First-principles data

SnSi11 (C222), -0.75% (001) biaxial strain by r²SCAN -> largest Sn–ligand distance in the first coordination shell 2.833 angstrom, out-of-plane strain ε⊥ for the (001) orientation 0.377 %
WMoTe4 (P21/m), under uniaxial strain of +4.5% in the [100] direction, other dimensions fixed by PBE+D3(BJ) -> DOS near EF (about ±0.4 eV) 0.383 states/eV per atom, strain energy 22.71 meV atom⁻¹, stress along the uniaxial loading direction (positive for tension) 6.297 GPa
rutile GeO2, [001] axis strained uniaxially by +2% by PBE -> theoretical E_gap 1.45 eV [measured: unstrained GeO2 (rutile, P42/mnm): band gap = 4.6 eV]
Sn2STe (P4/mmm), using the Ge2STe cell parameters by r²SCAN -> average distance from each atom to its closest neighbor 2.862 angstrom, average nearest-neighbor distance at the 6-coordinate Sn site 2.863 angstrom
Ge4SSe3 (P4/mmm) by PBE -> frequency of the lowest Γ-point optical mode (negative values denote imaginary frequencies) -127.0 1/cm
TaWC (C2/m) by MACE-MPA-0 (machine-learned potential) -> frequency of the lowest Γ-point optical mode (negative values denote imaginary frequencies) 93.44 1/cm
MgAl2ZrO6 (Pmma), Pmma atomic arrangement with 67% mixed pairs by PBEsol -> harmonic mean of the directional hole effective masses 1.176 mₑ, total-energy difference E − E(ordered Imm2) -0.844 meV atom⁻¹
zeta′-Au5Sn by PBEsol -> V/N 17.9 Å^3/atom [measured: volume = 17.88 Å³/atom (diffraction)]